compound; space group; case; experiment; functional; calculated direct band gap [eV]
Na2H2OSe; Pm, #6; -; -; HSE06@PBE; 3.901
InGa2P2As; Imm2; +2.4% uniaxial strain along [100]; -; GLLB-SC; 1.474
GeSi2N4; Cc, #9; (001) plane strained biaxially by -1%; -; HSE06@PBE; 5.049
CuAu-ordered AlInAs2; P-4m2; +1.6% uniaxial strain along [110]; -; PBE; 0.641
Pt3S3Te2Se; -; two-dimensional (2D) nanosheet, under an in-plane biaxial strain of +2%; -; r2SCAN+rVV10; 1.393
germanium oxide; I4_1/amd, #141; same cell size and shape as TiO2; unstrained GeO2 (rutile, P42/mnm): band gap = 4.68 eV (10 K, optical absorption); PBE0; 4.401
Ge2ZrTiO6; Pmm2, #25; -; -; HSE06; 3.201
α-dilithium oxide; -; (111) plane strained biaxially by +0.8%; -; GW (G0W0@PBE); 7.716